First-principles data

| compound | symmetry | case | experiment | functional | remark | result |
|---|---|---|---|---|---|---|
| Se2Sn | R-3m, No. 166 | - | Se2Sn (P-3m1): volume = 25.64 Å³/atom (diffraction) | rev-vdW-DF2 | - | volume per atom 26.4 A^3/atom |
| Al5Mn2Mo | I4/mmm, No. 139 | -3% uniaxial strain along [100] | - | HSE06 | - | calculated electronic band gap 0.00 eV |
| Ag2BaSe3SnTe | P1, No. 1 | - | - | r²SCAN | - | absorption edge at α = 10 μm⁻¹ 2.122 eV; spectral reflectance at 589 nm 29.46 %; optical constant n at 589 nm 3.306; imaginary part of the refractive index at 589 nm 0.453; optical constant n at 193 nm 1.638; imaginary part of the refractive index at 193 nm 1.983 |
| Ag2Br4Zn | Aem2, No. 39 | - | - | GGA-PBEsol | - | volume per atom 28.2 A^3/atom |
| GeC | R3m | on the lattice of SiC | - | GGA-PBEsol | - | calculated electronic band gap 1.99 eV |
| NbPd2 | Immm, No. 71 | +2.4% biaxial strain in the (001) plane | - | PET-OMat-S (machine-learned potential) | - | E_strain 17.99 meV atom⁻¹; mean in-plane normal stress in the tension-positive convention 7.254 GPa |
| In3O6Sn2Ti | C2/m, No. 12 | - | - | HSE06 | - | volume per atom 14.9 A^3/atom |
| Ba2MoNbO6 | Fm-3m, No. 225 | at 20 GPa | - | AM05 | not the ground state | net magnetization 0.00 Bohr magnetons per atom |
| Ga2Ir2MgNiZr3 | Amm2, No. 38 | - | - | AM05 | doubtful: it includes the strain energy of another functional's geometry | heat of formation -0.69 eV atom⁻¹ |
| Mo2O7Y2 | Fd-3m, No. 227 | at 10 GPa | - | TM | - | net magnetization 0.36 Bohr magnetons per atom |
| PtRhNiAl3 | P4mm | +2.4% uniaxial strain along [110] | - | r²SCAN | - | volume per atom 13.2 A^3/atom |
| CuAg2O | C2/m | - | - | LDA | - | calculated electronic band gap 0.00 eV |
| BeSe4Zn3 | P-43m, No. 215 | +1.5% uniaxial strain along [001] | - | r²SCAN | - | volume per atom 21.4 A^3/atom |
| CoNbRu3Ta3 | Amm2, No. 38 | - | - | BEEF-vdW | - | mean density of states in a window of roughly ±0.2 eV centred on EF 0.893 states/eV per atom |
| CoCuMgZn | Pmmm, No. 47 | - | - | SevenNet-l3i5 (machine-learned potential) | without LO-TO splitting | ω_max(Γ) 316 1/cm |
| AlMn4 | I4/m, No. 87 | - | - | PET-OMat-S (machine-learned potential) | - | incompressibility 190 GPa |